HSE06@PBE gives a S$_\text{W}$ (q = 0) center (site 2 of 2) in ordered W$_{0.75}$Mo$_{0.25}$S$_{2}$ (P$\bar{6}$m2) (calculated in a cell of 48 atoms) (remark: doubtful) a calculated widest gap in the density of states around E$_{F}$ of 0.502 eV. Experimentally, W0.75Mo0.25S2 (alloy, P63/mmc) has a band gap of 2.27 eV (1 layer, 300 K, scanning tunnelling spectroscopy).
PW91 gives L12 Pt$_{3}$Zn (111) (6.7 Å slab) (remark: doubtful: it includes the strain energy of another functional's geometry) a surface formation energy of 1.29 J m⁻².
PBE predicts that an Al$_\text{Si}$ center (next to 6 Ni, 1 Pt and 6 Si) in PtNi$_{3}$Si$_{4}$ (R3) (25% Al doping) has a N(E) within ~0.4 eV of E$_{F}$ of 0.311 states/eV per atom.
PBE+D3(BJ) predicts that Al2B2PN3 (Imm2) has a volume of 11.6 Å^3/atom.
PBEsol gives BaIn$_{2}$Al$_{2}$ (010) (Imm2) (4.7 Å slab) a calculated bandgap energy of 0.00 eV.
PBE predicts that RuNiGeSi (Pm) has a bulk elastic modulus of 175 GPa.
PW91 gives an As$_\text{P}$ center in GaP (R$\bar{3}$m) (+0.75% (0001) epitaxial strain, dopant fraction 1/14) a substitutional energy of 0.28 eV.
rev-vdW-DF2 predicts that FeB-type TiSi (Pnma) (remark: doubtful: it includes the strain energy of another functional's geometry) has an enthalpy of formation of -0.76 eV per atom. In experiments on it, the formation enthalpy is -159 kJ/mol.
LDA predicts that a (110) film of AlCu (about 14 Å thick, with Ga for the outermost Al) (remark: doubtful) has a N(E) within ~0.2 eV of E$_{F}$ of 0.321 states/eV per atom.
PET-MAD-S 1.6 (machine-learned potential) predicts that HfTi$_{2}$N$_{3}$ (P$\bar{3}$m1) has a minimum optical phonon frequency ω$_{min}$ at the Γ point (imaginary modes negative) of 129.7 cm⁻¹.
SevenNet-l3i5 (machine-learned potential) gives Li$_{3}$PS$_{2}$Se$_{2}$ (P$\bar{4}$2$_{1}$m) an enthalpy of formation of -0.84 eV per atom.
LDA gives InGaScAlO$_{6}$ (Cm) a direction-averaged hole mass m$_{h}$ (harmonic mean) of 4.324 m_e.
r2SCAN+D3(BJ) predicts that a sheet of WHfSe$_{4}$ (Cm) (2-layer-thick film) has a WF of 5.79 eV.
PBEsol predicts that a neutral N vacancy (next to 3 Ti and 3 V) in Ti2VCN2 (P3m1) (24-atom cell) has a N(E) within ~0.4 eV of E$_{F}$ of 0.443 states/eV per atom.
r²SCAN predicts that WC (P6$_{3}$mc) has a N(E) within ~0.2 eV of E$_{F}$ of 0.234 states/eV per atom and an average band velocity magnitude at E$_{F}$ of 3.695 10⁵ m/s.
rigid-ion Morse (force field) gives BaSrSnTiO$_{6}$ (Pmm2) (remark: doubtful: the cell and its end members may not have kept one structure) an enthalpy of mixing ΔH$_{mix}$ from the P4mm end members Ba$_{2}$SnTiO$_{6}$ and Sr$_{2}$SnTiO$_{6}$ of 1.851 meV/atom.
PBE predicts that ScVC$_{2}$ (11$\bar{2}$0) (R$\bar{3}$m) (7.7 Å slab) has a calculated bandgap energy of 0.00 eV.
PBEsol predicts that S substituting for N (next to 3 Sc and 3 Y) in YScAlN3 (P3m1) (1 in 12) has a calculated ε(lowest unoccupied) − ε(highest occupied) of 0.000 eV.
r²SCAN predicts that a V$_\text{C}$ (q = 0) center (site 3 of 3) in Hf$_{8}$C$_{5}$ (R$\bar{3}$m) (calculated in a cell of 26 atoms) has a N(E) within ~0.4 eV of E$_{F}$ of 0.427 states/eV per atom.
MACE-MPA-0 (machine-learned potential) gives Sc5Ta5Ge6 (Pm) a bulk elastic modulus of 130 GPa.
PBEsol+D3(BJ) predicts that a V$_\text{F}$ (q = 0) center in ReO3-type AlF$_{3}$ (calculated in a cell of 32 atoms) has a net magnetic moment of the simulation cell (spin only) of 1 Bohr magnetons and a largest on-site spin moment of 0.037 Bohr magnetons.
PW91 gives Ni$_{2}$InBi (100) (Pmn2$_{1}$) (4.0 Å slab) a WF of 3.90 eV.
PBEsol gives zinc blende InP (110) (18.7 Å slab) an average distance from each atom to its closest neighbor of 2.532 Å, a distance between the top and bottom atomic planes of the slab of 17.09 Å and a shortest interatomic distance of 2.510 Å.
HSE06 gives a Cl$_\text{O}$ center (site 1 of 4) in Mg$_{6}$CdO$_{7}$ (R$\bar{3}$m) (4.76% Cl doping) (remark: doubtful: the moment doesn't fit the electron count, so bands are partly filled on this k-mesh) a calculated widest gap in the density of states around E$_{F}$ of 2.971 eV, a calculated ε(lowest unoccupied) − ε(highest occupied) of 0.000 eV, a net magnetic moment of the simulation cell (spin only) of 0.556 Bohr magnetons and a largest on-site spin moment of 0.047 Bohr magnetons.